Q: What does HSE give for N₄TiV₂W in P3m1 (using the TiTa₂WN₄ cell parameters)?
A: The near-Fermi-level density of states (DOS, window half-width ≈ 0.2 eV) is 0.182 states/eV per atom.

Q: What does r²SCAN give for AlInO2 in I4mm (+1% uniaxial strain along [110])?
A: The V/N is 15.1 Å^3/atom.

Q: What does PET-OMAD-S (machine-learned potential) give for Ca3Zn2Ga in P4/mmm?
A: The lowest zone-centre optic mode frequency (negative when imaginary) is 84.19 cm⁻¹.

Task: estimate the MGGAC result for As₂Mo in C2/m.
Answer: near-Fermi-level density of states (DOS, window half-width ≈ 0.2 eV) 0.323 states/eV per atom

Q: What does B3PW91 give for Ag₂CsKO₄ in C2 (-1% equibiaxial strain in (001))?
A: The calculated band gap is 3.14 eV.

Q: What does GGA-PBEsol give for yavapaiite-type BaO₈P₂Zr?
A: The V/N is 14.9 Å^3/atom.

Task: estimate the r²SCAN result for AuLuOSe in Cmme.
Answer: calculated lowest direct bandgap 0.758 eV

Q: What does rev-vdW-DF2 give for CsI₆LuRb₂ in R3?
A: The electron effective mass is 0.39 m_e.

Q: What does HSE give for AlNbRu₃Ti in Amm2?
A: The V/N is 14.4 Å^3/atom.

Q: What does GGA-PBEsol give for Ca2STe in R-3m?
A: The arithmetic mean of the Voigt and Reuss shear moduli is 32.17 GPa, the Hill-averaged Young's modulus is 79.27 GPa, the C11 is 88.87 GPa, the C12 is 26.12 GPa and the C13 is 32.76 GPa.

Task: estimate the PET-OMat-S (machine-learned potential) result for Nb2CrMn in Fm-3m (+2% uniaxial strain along [001]).
Answer: V/N 14.8 Å^3/atom

Task: estimate the r²SCAN result for ordered Mg₀.₇₅Cd₀.₂₅Te in P4̄3m (uniaxial strain ∥ [111]: -1.5%) (remark: without LO-TO splitting).
Answer: highest optical phonon frequency at Γ 273 cm⁻¹

Q: What does OFR2 give for HfS₄Te in C2/m?
A: The harmonic average of the effective mass of holes over crystal directions is 0.307 m_e.

Task: estimate the r²SCAN result for Ga2AlNP2 in Imm2.
Answer: lowest zone-centre optic mode frequency (negative when imaginary) 93.36 cm⁻¹, κl,avg (300 K) 31.07 W/mK and average κL at room temperature (isotopically pure) 31.83 W/mK

Task: estimate the LDA result for Si₆Ta₂Zr in C222.
Answer: V/N 14.6 Å^3/atom

Q: What does r²SCAN+D3(BJ) give for Ag₂BrF₄Na₃ in Cm (remark: doubtful: the cell and its end members may not have kept one structure)?
A: The formation energy referenced to the I4/m phases of Ag₅F₄Br and Na₅F₄Br is 15.21 meV atom⁻¹.

Task: estimate the PBE0-1/3 result for Cd₂MgO₄Zn in Pm.
Answer: calculated band gap 3.52 eV

Q: What does GGA-PBEsol give for Rh₃Ti₅ in Im3̄m (remark: without LO-TO splitting)?
A: The highest optical phonon frequency at Γ is 285 cm⁻¹.

Task: estimate the r²SCAN+SOC result for ordered HgS₀.₇₅Te₀.₂₅ in R3m (using the Cd₄S₃Te cell parameters).
Answer: calculated band gap 0.00 eV

Task: estimate the PBEsol+D3(BJ) result for Mg₃S₄Sn in P4/mmm.
Answer: near-Fermi-level density of states (DOS, window half-width ≈ 0.2 eV) 0.023 states/eV per atom

Q: What does HSEsol give for CaAuSi in P-6m2 (remark: doubtful: it relaxed to a cell whose proportions differ from the given one's by over 8%)?
A: The calculated band gap is 0.00 eV.

Q: What does AM05 give for Ge₂NbSn in Pmc2₁?
A: The V/N is 19.2 Å^3/atom.

Q: What does AM05 give for Pt₂Ta in Cmcm?
A: The calculated band gap is 0.00 eV.

Task: estimate the HSE result for Al₂CO in P4̄m2.
Answer: calculated lowest direct bandgap 2.331 eV and harmonic average of the effective mass of holes over crystal directions 0.657 m_e

In experiments on unstrained CdS (F-43m), the volume is 24.81 Å³/atom (diffraction).
Task: estimate the HSE result for NaCl-type CdS (uniaxial strain ∥ [001]: +1.5%).
Answer: V/N 20.4 Å^3/atom

Task: estimate the r²SCAN result for AlB2PAs2 in Imm2.
Answer: electron effective mass 0.36 m_e

Task: estimate the HSE result for AlIn4P4Sb in P1.
Answer: calculated band gap 1.49 eV

Q: What does r²SCAN give for Au₂HfSc in I4/mmm (using the ScHfIr₂ cell parameters)?
A: The average distance from each atom to its closest neighbor is 2.812 Å and the ⟨dNN⟩ (Au site, 14-fold coordination) is 2.997 Å.

Q: What does GGA-PBEsol give for AlAsCdO in Pca2₁?
A: The ΔEf is -0.92 eV atom⁻¹.

Task: estimate the vdW-DF2 result for Zr3TiP2Te4 in Pm.
Answer: ΔEf -0.98 eV atom⁻¹

Q: What does LDA give for ordered Ba₀.₅Sr₀.₅O₂ in Cmmm?
A: The harmonic average of the effective mass of holes over crystal directions is 2.394 m_e.

Q: What does r²SCAN give for FeGe₂ in P4₂/mnm (remark: without LO-TO splitting)?
A: The highest optical phonon frequency at Γ is 356 cm⁻¹.